With PBEsol, we obtain for beta-lutetium pyrosilicate (sheared by +3.38% between the [001] and [010] axes) a computed minimum direct band gap of 4.633 eV. When unstrained Lu2Si2O7 (C2/m) is measured, the optical gap is 7.15 eV (10 K, exciton peak in synchrotron VUV luminescence excitation).
With DD-r2SCANH, we obtain for anti-Ruddlesden–Popper Bi<sub>2</sub>Ca<sub>4</sub>O (sheared by +3.6% between the [001] and [100] axes) a computed minimum direct band gap of 1.938 eV.